Crystal	Space group	Case	lab value	Functional	Remark	Result
cubic BaSrHfZrO₆	F-43m	-	-	r2SCAN meta-GGA	-	theoretical band gap 4.05 eV
δ′-Ti₂N	-	-	-	DFT (PBE)	-	density of electronic states g(E) within roughly 0.2 eV on either side of the Fermi level 0.409 states/eV per atom
monoclinic Al₄NPAs₂	Cm	-	-	GFN1-xTB (tight binding)	-	lowest zone-centre optic mode frequency (negative when imaginary) 46.38 cm⁻¹
orthorhombic MoCo₂B₄	Immm	-	-	DFT-LDA	doubtful: it includes the strain energy of another functional's geometry	E_f -0.46 eV atom⁻¹
Cs2LiLaI6	Fm-3m	-	-	DFT (PBE)	-	average volume per atom 46.8 A^3/atom
B2 AuZn	Pm-3m	-	C11 147.4 GPa (single crystal, experiment), C12 133.9 GPa (single crystal, experiment), C44 54.52 GPa (single crystal, ultrasonic pulse echo)	DFT (PBEsol)	-	density of electronic states g(E) within roughly 0.2 eV on either side of the Fermi level 0.234 states/eV per atom; Voigt–Reuss–Hill shear modulus 23.23 GPa; Hill Young's modulus EH 66.21 GPa; elastic stiffness c11 152.6 GPa; elastic stiffness c12 144.2 GPa; elastic stiffness c44 58.76 GPa
SnSb2Te4	R-3m	-	formation enthalpy -143.6 kJ/mol, or -0.2126 eV/atom (298 K, EMF measurements)	rev-vdW-DF2	-	E_f -0.18 eV atom⁻¹
cubic PbZrO₃	Pm-3m	-	PbZrO3 (Pbam): electronic permittivity 4.8, refractive index 2.18 (at 589 nm, middle principal value)	DFT (PBEsol)	-	lowest zone-centre optic mode frequency (negative when imaginary) -133.4 cm⁻¹; relative permittivity εr (electronic contribution, averaged over directions) 6.954; direction-averaged n(0) 2.637; optical birefringence (extraordinary minus ordinary) 0.000
cubic HfO₂	-	-	HfO2 (PbCl2 type, Pnma): bulk modulus 340 GPa	MACE-MPA-0+D3(BJ) (machine-learned potential)	-	bulk modulus K 259 GPa
monoclinic Pd₂Ni₃	C2/m	nonmagnetic calculation	-	revPBE	doubtful	density of electronic states g(E) within roughly 0.4 eV on either side of the Fermi level 2.026 states/eV per atom
rhombohedral Ba₃Au₂	R-3	-	-	PET-OMat-S (machine-learned potential)	-	average volume per atom 39.4 A^3/atom
tetragonal KBiHf₂S₆	P4/mmm	-	-	MACE-MPA-0 (machine-learned potential)	-	lowest zone-centre optic mode frequency (negative when imaginary) -110.6 cm⁻¹
bcc Pd	-	-	-	optB86b-vdW	-	density of electronic states g(E) within roughly 0.2 eV on either side of the Fermi level 1.286 states/eV per atom; mean Fermi speed 4.749 10⁵ m/s; E − E_hcp 14.73 meV atom⁻¹
hexagonal V₂InC	P6₃/mmc	-	-	DFT (PBEsol)	-	E_f -0.44 eV atom⁻¹
tetragonal YScInN₃	I4mm	+2% biaxial strain parallel to (100), zero out-of-plane strain	-	DFT (PBEsol)	-	theoretical band gap 0.57 eV
rhombohedral Hg₂SSe	R-3m	-	-	HSE06 hybrid DFT	-	theoretical band gap 0.00 eV
cubic BaSrHfTiO₆	F-43m	-1.5% isotropic strain within the (001) plane	-	GW (G₀W₀@PBE)	-	theoretical band gap 4.06 eV
monoclinic W₂Mo₂SSe₇	Cm	+0.75% isotropic strain within the (100) plane	-	GFN1-xTB (tight binding)	-	average volume per atom 19.3 A^3/atom
monoclinic Al₄P₃As	Cm	-2.4% [010] uniaxial strain	-	HSE06@PBE	-	theoretical Eg^dir 2.254 eV
hexagonal AgAl	P-6m2	-	AgAl (R-3m): volume 17.18 Å³/atom (diffraction)	SevenNet-0 (machine-learned potential)	-	average volume per atom 17.0 A^3/atom
Cd2Al3GaS8	C2	+4.5% biaxial strain in the (010) plane	-	r2SCAN meta-GGA	-	maximum distance from Cd to its first-shell neighbors 2.594 Å; relative change in the (010) interplanar spacing -5.958 %
rhombohedral Pb₅SeTe₄	R-3m	-1.5% [11-20] uniaxial strain	-	DFT-LDA	doubtful: the gap is so narrow that the bands may be inverted	electron effective mass 0.11 mₑ
Li2MnCoAs2	P-4m2	+1.2% biaxial strain in the (001) plane	-	DFT (PBE)	doubtful	relative change in the (001) interplanar spacing -0.843 %
trigonal TaSiC₂	P3m1	-1.5% biaxial strain parallel to (0001), zero out-of-plane strain	-	PET-OMat-S (machine-learned potential)	-	E_strained − E_unstrained 7.780 meV atom⁻¹; mean in-plane normal stress in the tension-positive convention -7.056 GPa